First-principles data

According to r2SCAN+rVV10, orthorhombic ordered Cs3Te0.5S0.5 (Imm2) has a volume of 61.2 Å³/atom.

At the r2SCAN level, cubic V6PS (Pm-3) shows a net moment of 0.00 μB/atom.

At the r2SCAN level, tetragonal Co2HfSi2 (I4/mmm) (treated as non-magnetic) shows a calculated band gap of 0.00 eV.

At the r2SCAN+rVV10 level, PbZr3O2 (Pc) shows an energy of formation of -2.03 eV/atom.

At the r2SCAN level, Mo3N4 (P321) (remark: the magnetic order is undecided) shows a net moment of 0.06 μB/atom.

According to r2SCAN+rVV10, the (001) surface of BiCd2Cl7 (P21) has a surface energy of 0.07 J/m2.

At the r2SCAN level, trigonal Li2S (P-3m1) shows a net moment of 0.00 μB/atom.

At the r2SCAN level, TiNb3Te6 (P6322) shows a volume of 25.6 Å³/atom.

In experiments on GaFeO3 (R3c), the bulk modulus is 223 GPa (powder, synchrotron X-ray diffraction in a diamond anvil cell). At the r2SCAN+U level, monoclinic GaFeO3 (C2/m) shows a bulk modulus of 172 GPa.

At the r2SCAN+U level, CoFeIn2O6 (P3m1) shows a volume of 11.5 Å³/atom.

According to r2SCAN+rVV10, cubic Ni3Hf3As4 (I-43d) has a net moment of 0.00 μB/atom.

At the r2SCAN+U level, orthorhombic NiCuGeO4 (Imma) shows a largest atomic moment of 1.69 μB, a magnetisation of 0.00 T and a lead of parallel spins over the best other order of -3 meV per magnetic atom.

At the r2SCAN level, Sc2GaB2 (Pmma) shows a largest atomic moment of 0.18 μB, a magnetisation of 0.00 T, a size of the spin polarisation at Fermi level of 0.00 % and a lead of parallel spins over the best other order of -5 meV per magnetic atom.

According to r2SCAN+rVV10, MgNiFeSnSe4 (Pm) has a net moment of 0.00 μB/atom.

According to r2SCAN+rVV10, monoclinic CrGa2ScSe6 (Cm) has a volume of 23.5 Å³/atom.

According to r2SCAN, orthorhombic VSb2 (Pnnm) (treated as non-magnetic) has an energy of formation of 0.07 eV/atom.

At the r2SCAN level, triclinic TiHfYLa2LiO9 (P-1) shows a bulk modulus of 133 GPa.

At the r2SCAN+rVV10 level, orthorhombic NiV3Sb5 (Fmmm) shows a density of 7.68 g/cm³, an energy above competing phases of 93 meV/atom, a cohesive energy of 3.91 eV/atom and a states at Fermi level of 0.29 per eV per atom.

At the r2SCAN+U level, triclinic Ti6Fe17O32 (P1) shows an energy of formation of -2.09 eV/atom.

According to r2SCAN+U, monoclinic FeRbSiO4 (P2_1/c) has a bulk modulus of 42 GPa.

At the r2SCAN+U level, monoclinic V2ZrO5 (C2/c) shows an energy of formation of -2.95 eV/atom.

According to r2SCAN, ZrFe3Co8Al4 (I4/mmm) has a volume of 11.9 Å³/atom.

According to r2SCAN, monoclinic TiSc2SrS6 (Cm) (treated as non-magnetic) has an energy of formation of -1.98 eV/atom.

According to HSE06, rhombohedral KPF6 (R-3) has a calculated band gap of 10.08 eV.

According to r2SCAN, Zr6SnSi2 (P21/m) (remark: the magnetic order is undecided) has a net moment of 0.01 μB/atom.

At the r2SCAN+rVV10 level, the (01-11) surface of Cs3Sb2Br9 (P-3m1) shows a surface energy of 0.18 J/m2.

At the r2SCAN level, hexagonal YSi2N3 (P6_322) shows a net moment of 0.00 μB/atom.

At the r2SCAN level, orthorhombic ThSi (Cmcm) shows a shear modulus of 31 GPa and a Young's modulus of 84 GPa.

At the r2SCAN level, cubic OsNa2F7 (Fd-3m) shows a density of 4.67 g/cm³ and a cohesive energy of 4.09 eV/atom.

Measurements on NbAs2 (C2/m) find a band gap of 0 eV (a metal, no gap). According to LDA, monoclinic NbAs2 (C2/m) (compare: mixture) has a calculated band gap in LDA of 0.00 eV.

According to r2SCAN, monoclinic Ni3La7Ca2N9(010) (C2/m) has a surface energy of 0.69 J/m2.

At the LDA+U, by the generalised Bloch theorem level, orthorhombic SnFeNiAgO5 (Pmn2_1) shows a gain of a spin spiral over the lowest collinear order, by the generalised Bloch theorem of 7.1 meV per magnetic atom and a period of the spin spiral, by the generalised Bloch theorem of 12 Å.